First-principles data

Q: What does GGA-PBE give for Fe₂SSe (space group P2₁/m, no. 11) (-3% uniaxial strain parallel to [100]) (remark: doubtful)?
A: The mean density of states in a window of roughly ±0.2 eV centred on EF is 0.406 states/eV per atom and the electron spin polarization in an energy window around EF is 24.89 %.

Task: estimate the GGA-PBEsol result for PtCo2Si3 (space group P4/mmm).
Answer: mean density of states in a window of roughly ±0.2 eV centred on EF 0.748 states/eV per atom, electron spin polarization in an energy window around EF -41.32 %, largest atomic spin magnetic moment 0.370 μ_B, orientationally averaged unscreened plasma frequency 4.943 eV, unscreened plasma energy in the basal plane 5.042 eV and c-axis Drude plasma frequency 4.739 eV

Q: What does WC give for Ru₂AlKO₆ (space group Imm2, no. 44) (-0.5% biaxial strain parallel to (001)) (remark: doubtful: the average over energy may be far from the value at the Fermi level itself, and can even change the other way)?
A: The mean density of states in a window of roughly ±0.2 eV centred on EF is 0.604 states/eV per atom.

Q: What does GGA-PBEsol give for WHf₄Si₅ (space group R3̄m, no. 166) (P = 6 GPa)?
A: The mean density of states in a window of roughly ±0.2 eV centred on EF is 0.314 states/eV per atom.

Task: estimate the r²SCAN result for NiPd₃FeMn₃ (space group Imm2, no. 44) (remark: not the ground state).
Answer: mean density of states in a window of roughly ±0.2 eV centred on EF 0.479 states/eV per atom, electron spin polarization in an energy window around EF -42.75 % and largest atomic spin magnetic moment 3.943 μ_B

Q: What does vdW-DF-cx give for rock-salt HfN (space group Fm-3m)?
A: The mean density of states in a window of roughly ±0.2 eV centred on EF is 0.299 states/eV per atom, the mean Fermi speed is 11.12 10⁵ m/s, the Voigt–Reuss–Hill shear modulus is 159.2 GPa, the Young's modulus (Voigt–Reuss–Hill average) is 401.8 GPa, the elastic constant C11 is 609.0 GPa and the elastic constant C12 is 116.9 GPa.
In experiments on HfN (Fm-3m), the shear modulus is 202 GPa (cubic), the Young's modulus is 530 GPa (fcc), the C11 is 679 GPa (295 K, neutron scattering) and the C12 is 119 GPa (295 K, neutron scattering).

Task: estimate the GGA-PBEsol result for SnZrGe2 (space group P-4m2) (remark: doubtful).
Answer: mean density of states in a window of roughly ±0.2 eV centred on EF 0.247 states/eV per atom

Task: estimate the GGA-PBEsol result for NbTiCN (space group P4/mmm, no. 123).
Answer: mean density of states in a window of roughly ±0.2 eV centred on EF 0.376 states/eV per atom and mean Fermi speed 7.274 10⁵ m/s

Q: What does GGA-PBEsol give for Co₃Ge₂ (space group P6̄m2, no. 187)?
A: The mean density of states in a window of roughly ±0.2 eV centred on EF is 0.941 states/eV per atom, the electron spin polarization in an energy window around EF is -31.09 % and the largest atomic spin magnetic moment is 0.767 μ_B.

Task: estimate the GGA-PBEsol result for SrPdZnGe2 (space group I-4m2).
Answer: mean density of states in a window of roughly ±0.2 eV centred on EF 0.326 states/eV per atom

Task: estimate the AM05 result for FeSi-type MnSi.
Answer: mean density of states in a window of roughly ±0.2 eV centred on EF 0.751 states/eV per atom, electron spin polarization in an energy window around EF -32.65 % and largest atomic spin magnetic moment 0.883 μ_B
Experimentally, it has an ordered moment of 0.4 μB (B20, for Mn, approximate, helical ordered state).

Q: What does GGA-PBE give for γ-AgMgSb (+2.4% biaxial strain parallel to (001))?
A: The mean density of states in a window of roughly ±0.2 eV centred on EF is 0.165 states/eV per atom and the mean Fermi speed is 6.868 10⁵ m/s.

Task: estimate the r²SCAN+D3(BJ) result for WTaS₂Te₂ (space group Cm, no. 8).
Answer: mean density of states in a window of roughly ±0.2 eV centred on EF 0.564 states/eV per atom

Q: What does GGA-PBE give for Pd?
A: The mean density of states in a window of roughly ±0.2 eV centred on EF is 2.241 states/eV per atom, the mean Fermi speed is 2.799 10⁵ m/s, the Voigt–Reuss–Hill shear modulus is 43.12 GPa, the Young's modulus (Voigt–Reuss–Hill average) is 119.3 GPa, the elastic constant C11 is 202.6 GPa and the elastic constant C12 is 154.3 GPa.
In experiments on it, the shear modulus is 46 GPa, the Young's modulus is 117 GPa (fcc), the C11 is 227.1 GPa (single crystal, 300 K) and the C12 is 176 GPa (cubic, single crystal, 298 K, adiabatic).

Q: What does PW91 give for PtTe (space group R3̄m, no. 166)?
A: The mean density of states in a window of roughly ±0.2 eV centred on EF is 0.481 states/eV per atom and the mean Fermi speed is 8.263 10⁵ m/s.

Q: What does PBE+D2 give for Ti₃ZrSi₄ (space group Pm, no. 6)?
A: The mean density of states in a window of roughly ±0.2 eV centred on EF is 0.300 states/eV per atom.

Q: What does GGA-PBEsol give for TiSiCSn (space group Pmn2₁, no. 31)?
A: The mean density of states in a window of roughly ±0.2 eV centred on EF is 0.583 states/eV per atom.

Task: estimate the WC result for WC-type NbN ([11̄00], [112̄0] shear strain component = +1.2%).
Answer: mean density of states in a window of roughly ±0.2 eV centred on EF 0.124 states/eV per atom, strain energy per atom 0.907 meV atom⁻¹ and τ_shear 2.257 GPa

Q: What does GGA-PBE give for Ni (space group Fm-3m) (-0.75% uniaxial strain along [110])?
A: The mean density of states in a window of roughly ±0.2 eV centred on EF is 1.671 states/eV per atom, the mean Fermi speed is 2.870 10⁵ m/s, the electron spin polarization in an energy window around EF is -79.54 %, the largest atomic spin magnetic moment is 0.672 μ_B, the strain energy per atom is 0.641 meV atom⁻¹ and the uniaxial stress (tension positive) is -2.691 GPa.
In the lab, unstrained Ni (fcc, Fm-3m) shows an ordered moment of 0.6 μB (for Ni, 0 K, neutron diffraction).

Task: estimate the rSCAN result for Pt₂CoSi₆ (space group P3̄m1, no. 164).
Answer: mean density of states in a window of roughly ±0.2 eV centred on EF 0.166 states/eV per atom

Task: estimate the GGA-PBE result for AlCo (space group Pmm2, no. 25) (initial symmetry Pmm2).
Answer: mean density of states in a window of roughly ±0.2 eV centred on EF 0.741 states/eV per atom, electron spin polarization in an energy window around EF -40.49 % and largest atomic spin magnetic moment 1.261 μ_B

Task: estimate the GGA-PBE result for Nb₂CN (space group P4/nmm, no. 129).
Answer: mean density of states in a window of roughly ±0.2 eV centred on EF 0.420 states/eV per atom

Task: estimate the DFT-LDA result for SnSi₄CGe₄ (space group R3m, no. 160) (P = 6 GPa) (remark: doubtful).
Answer: mean density of states in a window of roughly ±0.2 eV centred on EF 0.151 states/eV per atom

Task: estimate the r²SCAN result for Ni₂CoSi₆ (space group Immm, no. 71) (-2% uniaxial strain parallel to [010]).
Answer: mean density of states in a window of roughly ±0.2 eV centred on EF 0.128 states/eV per atom, strain energy per atom 2.206 meV atom⁻¹ and uniaxial stress (tension positive) -3.125 GPa

Task: estimate the AM05 result for NiRuHf₂ (space group P4/mmm, no. 123).
Answer: mean density of states in a window of roughly ±0.2 eV centred on EF 0.694 states/eV per atom and mean Fermi speed 4.111 10⁵ m/s

Task: estimate the r²SCAN result for body-centered cubic Ir.
Answer: mean density of states in a window of roughly ±0.2 eV centred on EF 1.072 states/eV per atom, electron spin polarization in an energy window around EF -25.46 %, largest atomic spin magnetic moment 0.743 μ_B and E − E_fcc 621.0 meV atom⁻¹

Task: estimate the PBE+D3(BJ) result for SbNbTe₄ (space group P6̄m2, no. 187) (P = 2 GPa).
Answer: mean density of states in a window of roughly ±0.2 eV centred on EF 0.845 states/eV per atom

Task: estimate the AM05 result for MnBiO₂S (space group P4mm, no. 99) (in the unit cell of BiCoO₂S).
Answer: mean density of states in a window of roughly ±0.2 eV centred on EF 0.167 states/eV per atom, electron spin polarization in an energy window around EF 99.57 % and largest atomic spin magnetic moment 3.534 μ_B

Task: estimate the WC result for Cu₂Ta (space group Fd3̄m, no. 227).
Answer: mean density of states in a window of roughly ±0.2 eV centred on EF 1.813 states/eV per atom

Q: What does DFT-LDA give for WTaS₂Se₂ (space group P6̄m2, no. 187) (+1.6% uniaxial strain parallel to [112̄0])?
A: The mean density of states in a window of roughly ±0.2 eV centred on EF is 0.445 states/eV per atom.

Q: What does GGA-PBE give for PbSnGe₂ (space group R3m, no. 160)?
A: The mean density of states in a window of roughly ±0.2 eV centred on EF is 0.106 states/eV per atom.

Task: estimate the GGA-PBEsol result for Pd₅Ca (space group P6/mmm, no. 191) ([112̄0], [0001] shear strain component = +1.5%).
Answer: mean density of states in a window of roughly ±0.2 eV centred on EF 0.850 states/eV per atom, strain energy per atom 0.726 meV atom⁻¹ and τ_shear 0.880 GPa